DFT results

Q: What does vdW-DF-cx give for tetragonal MgGa2GeN4 [#82] (remark: doubtful)?
A: The hole mass (harmonic mean over directions) is 0.464 m_e.

Q: What does r²SCAN give for NbSiAs [P4/nmm] (-2% biaxial strain in the (001) plane)?
A: The calculated band gap is 0.00 eV.
As measured, unstrained NbSiAs (PbFCl type, P4/nmm) has a band gap of 0 eV (a metal, no gap).

Task: estimate the GGA-PBEsol result for NaCl-type ScSb.
Answer: volume 24.4 Å³ per atom
Experiment gives it a volume of 25.05 Å³/atom (diffraction).

Task: estimate the optB86b-vdW result for Cu3Au-type PdCu3 (-0.8% biaxial strain in the (001) plane).
Answer: volume 12.5 Å³ per atom
Experiment gives unstrained PdCu3 (Pm-3m) a volume of 12.56 Å³/atom (diffraction).

Task: estimate the r²SCAN result for AlB2-type YB2 [P6/mmm] (-1% uniaxial strain along [11-20]).
Answer: density of states within about 0.2 eV of the Fermi level 0.288 states/eV per atom, mean Fermi velocity 6.516 10⁵ m/s, Drude plasma energy (mean over directions) 5.258 eV, resistivity times mean free path, ρλ (mean over directions) 12.00 10⁻¹⁶ Ω m², energy relative to the unstrained cell 1.352 meV/atom and uniaxial stress, positive in tension -3.604 GPa

Task: estimate the GGA-PBEsol result for cubic Rb2S (+0.75% uniaxial strain along [001]).
Answer: volume 37.4 Å³ per atom
Measurements on unstrained Rb2S (Fm-3m) find a volume of 37.31 Å³/atom (diffraction).

Task: estimate the GGA-PBEsol result for pyrite-type RuS2.
Answer: volume 14.5 Å³ per atom
In experiments on RuS2 (Pa-3), the volume is 14.72 Å³/atom (diffraction).

Task: estimate the PET-MAD-S 1.6 (machine-learned potential) result for hexagonal NbN [#189].
Answer: volume 11.5 Å³ per atom
When NbN (Fm-3m) is measured, the volume is 10.50 Å³/atom (diffraction).

Task: estimate the HSE result for MgZnTe2 [P-4m2] (-4.5% biaxial strain in the (001) plane).
Answer: calculated smallest direct gap 2.533 eV

Q: What does SCAN give for rhombohedral AlBNAs [#160] (-2% uniaxial strain along [0001])?
A: The calculated band gap is 0.70 eV.

Q: What does HSE give for rutile SnO2 [P42/mnm] (started as rutile)?
A: The calculated band gap is 2.73 eV.
In the lab, it shows a band gap of 3.7 eV (n-type).

Q: What does GGA-PBE give for ZnTe?
A: The bulk modulus is 43 GPa.
In the lab, ZnTe (F-43m) shows a bulk modulus of 50 GPa.